crystal & symmetry & system & experiment & method & remark & result \\
\hline
Fe5Al6 & I4/mmm & - & - & DFT-r2SCAN & - & largest atomic moment 2.23 μB; magnetisation 0.00 T; size of the spin polarisation at Fermi level 0.00 %; lead of parallel spins over the best other order -61.7 meV per magnetic atom \\
TiGeO4 & Cmmm & - & - & AFQMC on cohesion (against r2SCAN) & - & correction by AFQMC to the cohesive energy -0.04 eV per atom \\
Sr2Zn3As2O2 & I4/mmm & - & - & DFT-r2SCAN & - & formation energy -1.49 eV per atom \\
Fe14CoSi(010) & Cmmm & - & - & DFT-r2SCAN & - & surface energy 2.51 J/m² \\
BaTi5O11 & P2_1/c & - & - & r2SCAN+U & - & net magnetic moment 0.00 μB per atom \\
Ba2HOI & P3m1 & - & - & derived from diffusion Monte Carlo on cohesion (with LDA's fixed nodes) and from the RPA on formation and cohesion (on r2SCAN's orbitals) & - & shortfall of the RPA's cohesive energy 0.15 eV per atom \\
YIr3 & Pm-3m & - & - & DFT-r2SCAN & - & volume 16.4 Å³ per atom \\
Ti5Te4 & I4/m & no spin & Ti5Te4 (I4/m): volume 21.65 Å³/atom (diffraction) & r2SCAN+rVV10 & - & volume 21.3 Å³ per atom \\
Co2Sn & Cmcm & - & Co2Sn (P63/mmc): saturation moment per atom 0.2667 μB (polycrystal, 10 K, magnetometry) & DFT-r2SCAN & the magnetic order is undecided & net magnetic moment 0.90 μB per atom \\
BiScO3 & R3c & - & - & DFT-HSE06 & - & calculated least direct gap 4.49 eV; density 7.19 g/cm³; energy above competing phases 37 meV/atom \\
ZrInSn & I41/amd & - & - & DFT-r2SCAN & - & formation energy -0.37 eV per atom \\
cubic BaSnO3 & - & - & - & an optimally tuned hybrid (PBE-based) & - & tuned share of exact exchange at short range 24.7 %; spread of the Wannier function that it's tuned on 1.01 Å² \\
Pt12Si5 & P4/n & (100) surface & - & DFT-r2SCAN & - & surface energy 1.32 J/m² \\
Al2GeS & I-42d & - & - & DFT-r2SCAN & - & formation energy -0.51 eV per atom \\
CaMgNi4 & F-43m & - & - & DFT-r2SCAN & - & formation energy -0.14 eV per atom \\
NiCd3 & P4_2/mnm & - & - & DFT-r2SCAN & - & density 8.36 g/cm³; energy above competing phases -22 meV/atom; cohesive energy 2.00 eV/atom; states at Fermi level 0.45 per eV per atom \\